Simulation summary

According to LDA, B₃NP₂ (Imm2) has a harmonic mean of the directional hole effective masses of 0.295 m₀.
In experiments on BiFeO3 (rhombohedral R3c) at ambient pressure, the highest zone-centre phonon is 525 cm⁻¹ (bulk sample, E mode, Raman spectroscopy). At the r2SCAN level, R-phase BiFeO₃ (at p = 2.5 GPa) (remark: without LO-TO splitting) shows a top zone-centre optical mode of 642 1/cm.
According to r2SCAN, sinoite (Si₂N₂O) (+2% (100) biaxial strain) has a strain energy E_s of 8.700 meV atom⁻¹ and a mean biaxial stress (tension positive) of 6.101 GPa.
At the PBE level, pyrochlore Lu₂Hf₂O₇ (Fd3̄m) shows a compression modulus of 176 GPa.
As measured, unstrained CdTe (F-43m) has a highest zone-centre phonon of 141 cm⁻¹ (Raman scattering). At the Stillinger-Weber (force field) level, wurtzite CdTe (P6₃mc) (-0.5% (0001) biaxial strain) (remark: without LO-TO splitting) shows a top zone-centre optical mode of 205 1/cm.
According to SevenNet-0 (machine-learned potential), YAg₃ (Fm3̄m) has an enthalpy of formation of -0.2 eV per atom.
At the HSEsol level, VSeO₅ (Pnma) (in the unit cell of SnSeO₅) shows a max. atomic spin moment m_s of 0.938 μB.
According to PBEsol, HfZr₃O₈ (P4̄m2) (+3% (001) biaxial strain) has a strain energy E_s of 33.19 meV atom⁻¹ and a mean biaxial stress (tension positive) of 15.74 GPa.
At the PBEsol level, NaCoO₂ (Pmmn) shows an enthalpy of formation of -1.3 eV per atom.
At the r2SCAN+SOC level, TiMoTe₄ (P6̄m2) shows a mean density of states in a window of roughly ±0.2 eV centred on E_F of 0.238 states/eV per atom.
At the rev-vdW-DF2 level, MgSnS2 (P-6m2) shows an enthalpy of formation of -0.8 eV per atom.
At the PBEsol level, MgInAlO₄ (R3m) (+2.4% [0001] uniaxial strain) shows a harmonic mean of the directional hole effective masses of 2.496 m₀, a strain energy E_s of 3.775 meV atom⁻¹ and an axial stress under uniaxial loading (tensile positive) of 4.687 GPa.
Experimentally, unstrained ZnGeN2 (Pna21) has a volume of 11.40 Å³/atom (diffraction). According to PBE, ZnGeN2 (R3m) (+2% uniaxial strain along [0001]) has a mean atomic volume of 12 A^3/atom.
At the r2SCAN+D3(BJ) level, ZrSnS₂Se₂ (Cm) shows a cell parameter a of 13.61 Å, a b of 3.728 Å, a lattice constant c of 6.533 Å, a ρ_calc of 4.837 g/cc, a mean nearest-neighbour distance of 2.601 Å and a lattice angle β of the conventional cell of 116.5 °.
According to PBE, CrMn3O8 (C2/m) (-1.6% uniaxial strain along [001]) has a distance from chromium to the furthest atom in its first coordination sphere of 1.901 Å and a strain averaged over the two transverse directions of 0.642 %.
According to LDA, GeSb₂SeTe₃ (Cm) (-2% (010) biaxial strain) has a strain energy E_s of 6.377 meV atom⁻¹ and a mean biaxial stress (tension positive) of -1.860 GPa.
At the LDA level, Rb₃Sb (Fm3̄m) (at p = 2 GPa) (remark: without LO-TO splitting) shows a top zone-centre optical mode of 104 1/cm.
At the LDA level, AlGaB₂N₄ (Amm2) (remark: doubtful: it includes the strain energy of another functional's geometry) shows an enthalpy of formation of -1.1 eV per atom.
At the LDA level, Bi₄NO₄Br (C2/m) shows a theoretical smallest direct gap of 0.358 eV.
At the rigid-ion Morse (force field) level, Sc₂GeSnO₇ (Cm) (remark: doubtful: it relaxed to a cell whose proportions differ from the given one's by over 8%) shows a mean atomic volume of 14 A^3/atom.
Experiment gives MgF2 (rutile, P42/mnm) a highest zone-centre phonon of 511.2 cm⁻¹ (single crystal, 300 K, Raman spectroscopy). At the SevenNet-0 (machine-learned potential) level, fluorite-type MgF₂ (remark: without LO-TO splitting) shows a top zone-centre optical mode of 338 1/cm.
According to PET-MAD-S 1.6 (machine-learned potential), CdHgSSe (R3m) (at p = 4 GPa) (remark: without LO-TO splitting) has a top zone-centre optical mode of 268 1/cm.
According to HSE06, NiAs2O6 (P-31m) has a theoretical energy gap of 4.1 eV.
According to PET-OMat-S (machine-learned potential), MgCd2ZnS4 (Pm) (-1.2% biaxial strain in the (001) plane) has a strain energy E_s of 1.797 meV atom⁻¹ and a mean biaxial stress (tension positive) of -1.024 GPa.